First-principles data

compound	symmetry	case	method	remark	result	measured
rock salt scandium nitride	Fm-3m	+4.5% uniaxial strain along [111]	r2SCAN	-	volume 11.7 Å³ per atom	unstrained ScN (Fm-3m): volume = 10.94 Å³/atom (diffraction)
BaTiNb2O8	P-3m1	-3% uniaxial strain along [11-20]	rev-vdW-DF2	-	energy relative to the unstrained cell 3.787 meV/atom; uniaxial stress, positive in tension -2.335 GPa	-
CdAl2Te2Se2	C2	-	PET-OMat-S (machine-learned potential)	-	bulk modulus 29 GPa	-
Ba2AsTaO6	Fm-3m	-	r2SCAN+rVV10	-	hole mass (harmonic mean over directions) 0.322 m_e	-
KAuH2	Immm	-	HSE06	-	calculated smallest direct gap 1.968 eV; hole mass (harmonic mean over directions) 0.516 m_e	-
K2CsI2Br	Immm	-	r2SCAN	-	static dielectric constant 5.4	-
Be5Hf	P6/mmm	-	WC+SOC	-	density of states within about 0.2 eV of the Fermi level 0.255 states/eV per atom	-
Ba3MgO4	Cmmm	-	LDA	-	mean electronic relative permittivity 4.293; long-wavelength refractive index (mean over directions) 2.072	-
GaB2P3	P3m1	-0.8% biaxial strain in the (0001) plane	WC	-	energy relative to the unstrained cell 1.015 meV/atom	-
PtSnSe	Pca2_1	-	HSE06	-	calculated band gap 0.65 eV	-
Ba2SrO3	Immm	-	HSE06	-	calculated band gap 3.54 eV	-
TiZrTaSe6	P3m1	+1.5% biaxial strain in the (0001) plane	LDA (VWN)	-	density of states within about 0.2 eV of the Fermi level 0.420 states/eV per atom	-
AuSbS2	P-1	-	OFR2	doubtful	electron effective mass 0.38 electron masses	-
silver lanthanum molybdate	I-4	at 20 GPa	PBEsol	without LO-TO splitting	highest zone-center phonon 885 cm⁻¹	-
HfAuAgZn	F-43m	on the lattice of HfAuCuZn	r2SCAN	-	lowest optical phonon at the zone centre (negative if imaginary) 121.5 cm⁻¹	-
Sc2NiPtSb2	P-4m2	-	HSE06	-	calculated band gap 0.18 eV	-
MgZnCd2Te4	Cm	+1.5% biaxial strain in the (010) plane	r2SCAN	-	calculated band gap 1.43 eV	-
Mg2SiO4	Cmc21	+2.4% biaxial strain in the (001) plane, other dimensions held	r2SCAN+D3(BJ)	-	calculated smallest direct gap 5.245 eV	unstrained Mg2SiO4 (Pnma): optical gap = 8.4 eV (optical absorption and reflectivity)
Ba3Lu4O9	R3	+1.2% biaxial strain in the (10-10) plane	r2SCAN	-	volume 16.4 Å³ per atom	unstrained Ba3Lu4O9 (R3): volume = 16.24 Å³/atom (diffraction)
LiBeZrAu	F-43m	-	r2SCAN	-	mean lattice thermal conductivity at 300 K 8.827 W/(m K); mean lattice thermal conductivity at 300 K with a single isotope of each element 9.125 W/(m K)	-
ordered AlP0.25As0.75	Pm	-	GFN1-xTB (tight binding)	without LO-TO splitting	highest zone-center phonon 398 cm⁻¹	-
SrTeF6	C2/m	-	SG4	-	mean electronic relative permittivity 2.121; long-wavelength refractive index (mean over directions) 1.456	-
AlScIn2N4	R-3m	-	PBEsol	doubtful: two programs disagree under PBEsol	electron effective mass 0.48 electron masses	-
Ca2AsN3	Cmc2_1	-	DD-RSH-CAM	-	calculated band gap 4.65 eV	-
ScSb3Se4Te2	Pm	-	MACE-MPA-0+D3(BJ) (machine-learned potential)	-	formation energy -0.54 eV per atom	-
CuAl2AsS2	I-4m2	-	PBEsol	doubtful	mean electronic relative permittivity 7.710; long-wavelength refractive index (mean over directions) 2.777	-
Ga3Al2N5	I-4m2	-	r2SCAN	-	volume 11.0 Å³ per atom	-
Sr2CoRuFe2Si4	C222	-	HSE06	-	formation energy -0.19 eV per atom	-
CV2	P-3m1	-1.2% uniaxial strain along [11-20]	rVV10	-	calculated band gap 0.00 eV	unstrained VC0.5 (alloy, orthorhombic, Pbcn): band gap = 0 eV (a metal, no gap)
CaTiN2	P4/nmm	on the lattice of CaHfN2	r2SCAN	-	lowest optical phonon at the zone centre (negative if imaginary) 33.76 cm⁻¹	-
LaRu2Ge2	I4/mmm	-	mBEEF	doubtful: it includes the strain energy of another functional's geometry	formation energy -0.78 eV per atom	-
ordered Ga0.2Al0.8P	I-4	+1% biaxial strain in the (110) plane	PBEsol	without LO-TO splitting	highest zone-center phonon 430 cm⁻¹	-